| formula | symmetry | case | theory | remark | result | experimental value |
|---|---|---|---|---|---|---|
| InAl2As3 | I-4m2 | - | GGA-PBEsol | - | G_VRH 34.34 GPa; polycrystalline Young's modulus (Hill) 87.88 GPa; elastic tensor component C11 120.2 GPa; elastic tensor component C12 29.17 GPa; elastic tensor component C13 51.10 GPa | - |
| Al₃PAsSb | #156 | - | PET-OMat-S (machine-learned potential) | - | G_VRH 35.82 GPa; polycrystalline Young's modulus (Hill) 90.29 GPa; elastic tensor component C11 114.0 GPa; elastic tensor component C12 37.39 GPa; elastic tensor component C13 32.71 GPa; elastic tensor component C33 132.3 GPa | - |
| tantalum monocarbide | #194 | starting model isostructural with NiAs | SevenNet-0 (machine-learned potential) | - | G_VRH 127.4 GPa; polycrystalline Young's modulus (Hill) 330.1 GPa; energy relative to the P6̄2m phase -99.66 meV atom⁻¹ | TaC (Fm-3m): shear modulus 216 GPa (room-temperature experiment of Brown et al. 1966), Young's modulus 487 GPa (nanoindentation) |
| CdGeNP | #156 | - | PET-OMat-S (machine-learned potential) | - | G_VRH 36.18 GPa; polycrystalline Young's modulus (Hill) 93.51 GPa; elastic tensor component C11 129.4 GPa; elastic tensor component C12 55.35 GPa; elastic tensor component C13 34.36 GPa; elastic tensor component C33 169.6 GPa | - |
| ordered ScGa₀.₅Al₀.₅O₃ | #146 | - | MACE-MPA-0 (machine-learned potential) | - | G_VRH 86.39 GPa; polycrystalline Young's modulus (Hill) 223.9 GPa; elastic tensor component C11 327.1 GPa; elastic tensor component C12 142.4 GPa; elastic tensor component C13 110.5 GPa; elastic tensor component C33 278.1 GPa | - |
| AuCuSn2 | P-31m | - | PET-OMat-S (machine-learned potential) | - | G_VRH 34.27 GPa; polycrystalline Young's modulus (Hill) 88.27 GPa; elastic tensor component C11 110.4 GPa; elastic tensor component C12 45.92 GPa; elastic tensor component C13 46.07 GPa; elastic tensor component C33 128.5 GPa | - |
| WZ aluminium arsenide | - | - | WC | - | G_VRH 37.97 GPa; polycrystalline Young's modulus (Hill) 97.00 GPa; elastic tensor component C11 128.6 GPa; elastic tensor component C12 50.88 GPa; elastic tensor component C13 36.82 GPa | AlAs (F-43m): shear modulus 42.4 GPa, Young's modulus 116 GPa |
| α-mercuric sulfide | - | - | rev-vdW-DF2 | - | G_VRH 13.74 GPa; polycrystalline Young's modulus (Hill) 34.32 GPa; elastic tensor component C11 38.04 GPa; elastic tensor component C12 9.01 GPa; elastic tensor component C13 16.58 GPa; elastic tensor component C33 49.05 GPa | C11 35.36 GPa (α (cinnabar), single crystal, constant electric field), C12 7.02 GPa (α (cinnabar), single crystal, constant electric field), C13 8.66 GPa (α (cinnabar), single crystal, constant electric field), C33 48.6 GPa (α (cinnabar)) |
| ordered In₀.₂Ga₀.₄Al₀.₄P | #8 | - | PET-MAD-S 1.6+D3(BJ) (machine-learned potential) | - | G_VRH 44.72 GPa; polycrystalline Young's modulus (Hill) 112.7 GPa; Poisson's ratio (Hill) 0.261; Vickers hardness predicted by an empirical model 6.753 GPa; aggregate compressional wave velocity VP 6.146 km s⁻¹; polycrystalline shear wave velocity 3.498 km s⁻¹ | - |
| MnCoNi₆ | #123 | - | MACE-MPA-0 (machine-learned potential) | - | G_VRH 100.3 GPa; polycrystalline Young's modulus (Hill) 256.7 GPa; elastic tensor component C11 285.4 GPa; elastic tensor component C12 152.9 GPa; elastic tensor component C13 147.3 GPa; elastic tensor component C33 284.3 GPa | - |
| half-Heusler HfPdSn | #216 | - | PET-MAD-S 1.6 (machine-learned potential) | - | G_VRH 61.27 GPa; polycrystalline Young's modulus (Hill) 157.8 GPa; elastic tensor component C11 188.3 GPa; elastic tensor component C12 91.33 GPa; elastic tensor component C44 71.67 GPa; Poisson's ratio (Hill) 0.287 | - |
| Y₂PF₃ | #65 | - | PET-MAD-S 1.6 (machine-learned potential) | - | G_VRH 27.05 GPa; polycrystalline Young's modulus (Hill) 71.09 GPa; Poisson's ratio (Hill) 0.314; aggregate compressional wave velocity VP 5.707 km s⁻¹; polycrystalline shear wave velocity 2.972 km s⁻¹; Debye temperature derived from elastic moduli 343.1 K | - |
| LaIn₂N₃ | #164 | same cell size and shape as LaSc₂N₃ | GGA-PBEsol | - | G_VRH 82.19 GPa; polycrystalline Young's modulus (Hill) 218.2 GPa; elastic tensor component C11 322.9 GPa; elastic tensor component C12 158.9 GPa; elastic tensor component C13 143.1 GPa | - |
| Ga₂AlAs₂Bi | #119 | - | PBE+D3 | doubtful | G_VRH 31.31 GPa; polycrystalline Young's modulus (Hill) 79.02 GPa; elastic tensor component C11 102.4 GPa; elastic tensor component C12 26.45 GPa; elastic tensor component C13 40.26 GPa; elastic tensor component C33 79.83 GPa | - |
| La₂YAlO₆ | #148 | - | SevenNet-l3i5 (machine-learned potential) | - | G_VRH 52.39 GPa; polycrystalline Young's modulus (Hill) 139.9 GPa; elastic tensor component C11 248.3 GPa; elastic tensor component C12 109.1 GPa; elastic tensor component C13 84.15 GPa; elastic tensor component C33 229.2 GPa | - |
| YSc₂N₃ | #139 | - | PET-MAD-S 1.6 (machine-learned potential) | - | G_VRH 142.8 GPa; polycrystalline Young's modulus (Hill) 333.3 GPa; elastic tensor component C11 355.7 GPa; elastic tensor component C12 73.04 GPa; elastic tensor component C13 71.80 GPa; elastic tensor component C33 356.7 GPa | - |